First-principles data

## Zr<sub>5</sub>ZnGe<sub>3</sub> (P6<sub>3</sub>/mcm, #193)
DFT (LDA) results
enthalpy of formation: -0.79 eV atom⁻¹

## Co2MnGe (Fm-3m)
DFT-r2SCAN results
enthalpy of formation: -0.27 eV atom⁻¹
experiment: formation enthalpy = -127 kJ/mol (give or take 0.031, at 298 K, by direct synthesis calorimetry)